Calculated properties

compound	space group	system	method	remark	result	experimental value
Be2YNbSi2	P-3m1	-	MACE-MPA-0 (machine-learned potential)	-	K0 125 GPa	-
Ta7TiC8	Pmmm	(001) plane strained biaxially by +1.6%	PET-OMat-S (machine-learned potential)	-	volume per atom 11.3 A^3/atom	-
Al7PAs6	R3	-	DFT (PBEsol)	-	CBM effective mass 0.31 m0	-
Ti3Sn	Cmcm	+2% uniaxial strain along [010]	DFT-LDA	-	density of states N(E) averaged over approximately EF ± 0.2 eV 0.915 states/eV per atom; strain energy 3.062 meV/atom; uniaxial tensile stress (negative in compression) 2.909 GPa	-
SnSi4C5	I-4m2	+1.5% biaxial (001) strain at constant perpendicular cell length	GFN1-xTB (tight binding)	-	computed minimum direct energy gap 2.135 eV	-
PbCdBr4	-	2D sheet, biaxial in-plane strain ε = +1%	DFT (PBE)	-	CBM effective mass 0.54 m0	-
orthorhombic potassium metaniobate	-	-	PBE+D2	-	computed minimum direct energy gap 3.073 eV	-
Heusler VNi2Sn	-	-	DFT (PBEsol)	not the ground state	volume per atom 13.3 A^3/atom	volume 13.74 Å³/atom (diffraction)
Cs2LiLuCl6	R-3m	+2.4% strain along [11-20], no Poisson relaxation	DFT-LDA	-	computed minimum direct energy gap 5.047 eV	-
AgAuO	P4/mmm	at p = 2.5 GPa	PW91	-	volume per atom 15.9 A^3/atom	-
InAlN2O8	C2	-	SevenNet-l3i5 (machine-learned potential)	-	shear modulus (VRH average) 16.72 GPa; Hill Young's modulus EH 43.90 GPa	-
CoNi4Si10	I4/m	+2% biaxial (001) strain at constant perpendicular cell length	DFT (PBEsol)	-	density of states N(E) averaged over approximately EF ± 0.4 eV 0.255 states/eV per atom; half-trace of the in-plane stress tensor (compression negative) 6.527 GPa	-
InTeI	-	sheet, +3% uniaxial strain along a shortest lattice vector	HSE06@PBE	-	ionization potential (IP) 6.75 eV	-
Zn4SnGeSi2N8	P1	-	DFT (PBE)	-	volume per atom 11.6 A^3/atom	-
LiCu2	P6/mmm	-	DFT (PBEsol)	-	volume per atom 12.2 A^3/atom	-
TaMo2	I4/mmm	-	PET-OMat-S (machine-learned potential)	-	minimum optical phonon frequency ω_min at the Γ point (imaginary modes negative) 162.7 cm^-1	-
sodium trifluoromanganate	Pm-3m	-	MACE-MPA-0 (machine-learned potential)	not the ground state	polycrystalline longitudinal sound velocity 5.684 km/s; polycrystalline transverse sound velocity 2.936 km/s; θD from the mean sound velocity 397.4 K	-
TaNiSi2	P4/mmm	-	MACE-MPA-0 (machine-learned potential)	without LO-TO splitting	highest phonon wavenumber at q = 0 (without LO–TO splitting) 308 cm^-1	-
Cd5HgTe6	P3m1	-	PET-OMat-S (machine-learned potential)	-	C44 10.95 GPa; Poisson's ratio from the Hill-averaged bulk and shear moduli 0.322; polycrystalline longitudinal sound velocity 2.909 km/s; polycrystalline transverse sound velocity 1.489 km/s; θD from the mean sound velocity 149.8 K	-
2H-copper indium oxide	P63/mmc	-	PET-OMat-S (machine-learned potential)	-	volume per atom 14.2 A^3/atom	CuInO2 (R-3m): volume 13.60 Å³/atom (diffraction)
33R-carborundum	-	ε_[1-100] = -3%, uniaxial	EDIP (force field)	-	strain energy 11.53 meV/atom; uniaxial tensile stress (negative in compression) -11.84 GPa	-
CdZnS2	F-43m	-	DFT (PBEsol)	doubtful: it includes the strain energy of another functional's geometry	energy relative to the P-4m2 ordering 15.27 meV/atom	-
Ru2Pd3Si10	I4/mmm	-	PET-OMat-S (machine-learned potential)	-	K0 139 GPa	-
wurtzite aluminium antimonide	P63mc	(11-20) plane strained biaxially by -0.5%	DFT (PBE)	-	CBM effective mass 0.15 m0	unstrained AlSb (F-43m): electron mass 0.39 m_e (300 K)
CuInI4	P-3m1	+2.4% biaxial strain in the (0001) plane	DFT-LDA	-	volume per atom 31.5 A^3/atom	-
Co3NiSi4	R3	-	DFT (PBEsol)	-	a-axis length 6.215 Å; lattice constant c 7.649 Å; mass density 6.771 g/cm³; average nearest-neighbor distance 2.306 Å; shortest bond length from Ni to its first coordination sphere 2.329 Å; longest Ni–X distance (X = first-shell neighbor) 2.709 Å	-
CdPb	P-6m2	-	PET-MAD-S 1.6 (machine-learned potential)	without LO-TO splitting	highest phonon wavenumber at q = 0 (without LO–TO splitting) 93 cm^-1	-
Hf5Ge3	P63/mcm	(10-10) plane strained biaxially by -0.5%	r2SCAN meta-GGA	-	lattice constant c 5.494 Å; mass density 12.30 g/cm³; average nearest-neighbor distance 2.720 Å; shortest bond length from Hf to its first coordination sphere 2.707 Å; longest Hf–X distance (X = first-shell neighbor) 3.495 Å; lattice strain Δd/d0 of the (10-10) planes 0.323 %	unstrained Hf5Ge3 (P63/mcm): c = 5.543 Å (polycrystal, powder X-ray diffraction)
Sr4Nb2O9	P-3m1	keeping the Ba4Nb2O9 lattice	DFT (PBE)	doubtful	hole effective mass (harmonic mean over directions) 2.032 m0	-
BeMg3Hg3S7	R3m	-	PET-OMAD-S (machine-learned potential)	-	volume per atom 22.4 A^3/atom	-
Ti2PdNiSi4	Pm	-	PET-OMat-S (machine-learned potential)	-	shear modulus (VRH average) 54.99 GPa; Hill Young's modulus EH 143.8 GPa; Poisson's ratio from the Hill-averaged bulk and shear moduli 0.308; polycrystalline longitudinal sound velocity 6.126 km/s; polycrystalline transverse sound velocity 3.228 km/s; θD from the mean sound velocity 438.9 K	-
HfZr3O8	Amm2	(001) plane strained biaxially by -3%	DFT (PBEsol)	-	volume per atom 10.5 A^3/atom	-